rhombohedral LiAg2BiCl6 in R3
functional: DFT (PBEsol)
C33: 38.99 GPa
C44: 7.37 GPa
isotropic Poisson ratio (VRH): 0.400
aggregate compressional wave velocity V_P: 3.070 km/s
transverse elastic wave velocity in the polycrystal: 1.253 km/s
Debye characteristic temperature from elastic data: 147.3 K

tetragonal VIr2Zn in P4/mmm, under biaxial strain of -1% in the (001) plane
functional: r2SCAN meta-GGA
average volume per atom: 13.6 Å^3/atom

cubic TiV2Mo in Fm-3m
functional: PET-OMat-S (machine-learned potential)
bulk modulus B_0: 163 GPa

rhombohedral KHBr2 in R-3m, -3.6% strain along [1-100], no Poisson relaxation
functional: vdW-DF-cx
strain-induced change in total energy: 1.383 meV per atom
uniaxial tensile stress (negative in compression): -0.343 GPa

rutile IrO2, [100]–[001] shear strain: +1.12%
functional: DFT (PBEsol)
calculated E_g: 0.00 eV
measured: unstrained IrO2 (rutile, P42/mnm): band gap 0 eV (metallic, no gap)

monoclinic Rb2LiIrI5Br in Cm
functional: r2SCAN meta-GGA
mean high-frequency relative permittivity: 3.733
n_avg (long-wavelength limit, mean over directions): 1.932

monoclinic AuSbO4 in C2/c
functional: DFT (PBEsol)
G_H: 22.83 GPa
E_VRH: 57.01 GPa
isotropic Poisson ratio (VRH): 0.249
aggregate compressional wave velocity V_P: 3.259 km/s
transverse elastic wave velocity in the polycrystal: 1.885 km/s

monoclinic In4As2NP in Cm, +3% strain along [001], no Poisson relaxation
functional: MACE-MPA-0 (machine-learned potential)
strain-induced change in total energy: 6.764 meV per atom
uniaxial tensile stress (negative in compression): 2.887 GPa

rhombohedral Bi2O3 in R-3c
functional: DD-RSH-CAM
calculated E_g: 3.77 eV
measured: Bi2O3 (phase not stated): band gap 2.8 eV (n-type)

tetragonal YZnIn2 in P4/mmm
functional: r2SCAN meta-GGA
formation energy: -0.47 eV per atom

monoclinic Pb2Zn2STe2Se in Pm
functional: r2SCAN meta-GGA
remark: doubtful
hole conductivity effective mass (directional harmonic mean): 0.739 mₑ

orthorhombic WNi in Cmcm
functional: mBEEF
remark: doubtful
average band velocity magnitude at E_F: 3.854 10⁵ m/s

tetragonal WO3 in P-421m, under biaxial strain of +1.5% in the (001) plane
functional: HSE06 hybrid DFT
wavenumber of the lowest-lying optical phonon at the Brillouin zone centre (negative if imaginary): 60.59 cm^-1

TlCd2BO3BrCl in R3
functional: HSE06 hybrid DFT
crystal density: 4.255 g/cm³
average nearest-neighbor distance ⟨d_NN⟩: 2.024 Å
lattice parameter a: 5.236 Å
length of lattice vector c: 29.75 Å
mean Tl-site bond distance (CN = 6): 3.375 Å

monoclinic ScAlO3 in P21/m, under biaxial strain of +3% in the (100) plane
functional: r²SCAN+D3(BJ)-ATM
wavenumber of the lowest-lying optical phonon at the Brillouin zone centre (negative if imaginary): 127.0 cm^-1
mean high-frequency relative permittivity: 3.342
n_avg (long-wavelength limit, mean over directions): 1.828

orthorhombic Ba3SrHf4O12 in Amm2
functional: DFT (PBEsol)
average volume per atom: 14.2 Å^3/atom

tetragonal In2B3N5 in I-4m2, at 2 GPa
functional: r²SCAN+D3(BJ)
average volume per atom: 8.9 Å^3/atom

defect chalcopyrite MnGa2S4, under biaxial strain of +3% in the (001) plane
functional: DFT (PBEsol)
average volume per atom: 21.5 Å^3/atom
measured: unstrained MnGa2S4 (C2/c): volume 20.77 Å³/atom (diffraction)

HfPb2GeO8 in Pmmm
functional: r2SCAN meta-GGA
wavenumber of the lowest-lying optical phonon at the Brillouin zone centre (negative if imaginary): 53.05 cm^-1
κ_l,avg (300 K): 8.246 W/m·K
κ_l,avg (300 K, no isotope scattering): 8.271 W/m·K

trigonal Ta2TiCo9 in P-3m1
functional: r2SCAN meta-GGA
average volume per atom: 11.5 Å^3/atom

Hg5S3Te2 in I-4m2
functional: r2SCAN meta-GGA
average volume per atom: 29.6 Å^3/atom

rhombohedral AuAlTe2 in R-3m
functional: HSE06 hybrid DFT
calculated smallest direct gap: 1.720 eV

monoclinic CuAgB2S2Se2 in C2
functional: r2SCAN meta-GGA
lattice parameter a: 7.574 Å
cell length b: 9.157 Å
length of lattice vector c: 5.225 Å
crystal density: 5.211 g/cm³
average nearest-neighbor distance ⟨d_NN⟩: 2.100 Å
conventional unit-cell parameter β: 133.1 deg

cubic Hf2MoAu in Fm-3m
functional: HSE06 hybrid DFT
C44: 74.42 GPa
isotropic Poisson ratio (VRH): 0.328
aggregate compressional wave velocity V_P: 4.178 km/s
transverse elastic wave velocity in the polycrystal: 2.115 km/s
Debye characteristic temperature from elastic data: 266.4 K

Mg3PdGa2Al3 in P-62m
functional: HSE06 hybrid DFT
remark: without LO-TO splitting
highest Γ-point phonon frequency: 297 cm^-1

cubic C in Fd-3m, +1.2% [111] uniaxial strain
functional: MACE-MPA-0 (machine-learned potential)
average volume per atom: 5.8 Å^3/atom
measured: unstrained C (Fd-3m): volume 5.67 Å³/atom (313 K, diffraction)

tetragonal TaMoVCrC2 in P4mm
functional: r2SCAN meta-GGA
wavenumber of the lowest-lying optical phonon at the Brillouin zone centre (negative if imaginary): 145.8 cm^-1

Ni7Au in Fm-3m
functional: EAM (force field)
G_H: 69.46 GPa
E_VRH: 183.2 GPa
C11: 221.7 GPa
C12: 141.9 GPa
C44: 100.6 GPa
isotropic Poisson ratio (VRH): 0.319

rhombohedral CdHgS2 in R3m, at 1.5 GPa
functional: HISS
remark: without LO-TO splitting
highest Γ-point phonon frequency: 316 cm^-1

tetragonal La4Sn3PbO4 in I4mm
functional: MACE-MPA-0 (machine-learned potential)
formation energy: -2.29 eV per atom

Na2HfBr6 in C2/m
functional: DFT (PBEsol)
average volume per atom: 30.3 Å^3/atom

triclinic H2GaBr5 in P1
functional: rVV10
formation energy: -0.71 eV per atom